PbZnS2 [R3m]
functional: PET-OMat-S (machine-learned potential)
V/N: 27.0 Å^3/atom

NiO [Fm-3m, cubic], -0.8% biaxial strain in the (110) plane
functional: PBEsol
remark: not the ground state
density of states within about 0.2 eV of the Fermi energy: 0.748 states/eV per atom
average Fermi velocity: 3.099 10⁵ m/s
spin polarization near EF: -8.26 %
highest spin moment of any atom: 1.306 μB
measured: unstrained NiO (Fm-3m): ordered moment = 2 μB (for Ni, bulk)

Bi8Te9 [R-3m, rhombohedral]
functional: PBE+D3(BJ)
formation energy: -0.21 eV per atom
measured: formation enthalpy = -286.9 kJ/mol (powder, 298 K, EMF of concentration cells)

CdO6P2 [C2/m, monoclinic]
functional: PBEsol
average of the 4 shortest interatomic distances from the P site: 1.690 Å

ordered GaTe0.75S0.25 [Cmmm, orthorhombic]
functional: PBE
D_calc: 5.276 g/cm3
mean NN distance: 2.746 Å
a: 6.611 Å
cell parameter along the b axis: 11.48 Å
cell parameter along the c axis: 11.50 Å
average Ga-site bond length (first coordination sphere): 2.967 Å

ordered Sn0.75Ge0.25O2 [I-42m, tetragonal], -2.4% biaxial strain in the (001) plane
functional: rigid-ion Morse (force field)
energy relative to the unstrained structure: 22.12 meV atom⁻¹
average in-plane stress (tensile positive): -13.48 GPa

ordered In0.5Ga0.5N [P6_3mc, hexagonal], at 8 GPa
functional: PBEsol
conduction-band effective mass: 0.10 m0

ordered MoS1.5Se0.5 [Imm2, orthorhombic], +3% biaxial strain in the (001) plane
functional: PBE+D3(BJ)
V/N: 18.8 Å^3/atom

Ag2Sc [I4/mmm, tetragonal], +1.5% uniaxial strain along [110]
functional: PBE
remark: without LO-TO splitting
highest phonon wavenumber at q = 0 (without LO–TO splitting): 203 cm^-1

SnSbBr [P3m1]
functional: optB88-vdW
calculated band gap: 0.00 eV

ordered Ca3Si0.5Ge0.5O [Imm2, orthorhombic], +2.4% uniaxial strain along [100]
functional: MACE-MPA-0 (machine-learned potential)
V/N: 22.0 Å^3/atom

ordered NiGe0.5Si0.5 [P2_1/m, monoclinic], +2% biaxial strain in the (001) plane, other dimensions held
functional: r2SCAN
density of states within about 0.4 eV of the Fermi energy: 0.272 states/eV per atom

NiPdSi2 [Pmn2_1, orthorhombic]
functional: PW91
density of states within about 0.2 eV of the Fermi energy: 0.307 states/eV per atom

MgPbSSe [R3m, rhombohedral]
functional: PBEsol
minimum optical phonon frequency ω_min at the Γ point (imaginary modes negative): 78.91 cm^-1

LaLuAl2O6 [R32], -1.2% biaxial strain in the (0001) plane
functional: PBEsol
a: 5.221 Å
cell parameter along the c axis: 12.88 Å
D_calc: 7.597 g/cm3
mean NN distance: 1.958 Å
smallest first-neighbour distance of lanthanum: 2.355 Å
d_max from La to its first coordination shell: 2.355 Å

ordered Hf0.5Ti0.5B [P2_1/m, monoclinic], -1% biaxial strain in the (001) plane
functional: AM05
density of states within about 0.2 eV of the Fermi energy: 0.500 states/eV per atom

CHfNZr [Cm, monoclinic], on the lattice of TiHfCN
functional: PBE
density of states within about 0.2 eV of the Fermi energy: 0.219 states/eV per atom

KMgN2Y [P-4m2, tetragonal]
functional: TPSS
elastic stiffness coefficient c13: 6.32 GPa
elastic stiffness coefficient c33: 51.18 GPa
elastic stiffness coefficient c44: 2.28 GPa
VRH Poisson's ratio: 0.309

N3Sc2Y [Cmcm, orthorhombic], -1.5% uniaxial strain along [010]
functional: LDA
calculated lowest direct band-gap energy E_dir: 0.413 eV

AlGa2P3 [Imm2, orthorhombic]
functional: PBEsol
arithmetic mean of the Voigt and Reuss shear moduli: 50.42 GPa
modulus of elasticity (Hill average): 126.4 GPa

ordered Cd0.5Zn0.5Se [P3m1, trigonal], -2% uniaxial strain along [1-100]
functional: Stillinger-Weber (force field)
energy relative to the unstrained structure: 2.840 meV atom⁻¹
axial stress under uniaxial loading (tensile positive): -1.790 GPa

Ge3N8PbSi2 [C2, monoclinic]
functional: HSE06@PBE
calculated lowest direct band-gap energy E_dir: 2.784 eV

Fe2Ta4S5Se5 [Cm], spins ferromagnetic
functional: r2SCAN+rVV10
remark: doubtful: it includes the strain energy of another functional's geometry
formation energy: -0.90 eV per atom

InTe, 2D form
functional: PBE
calculated lowest direct band-gap energy E_dir: 1.382 eV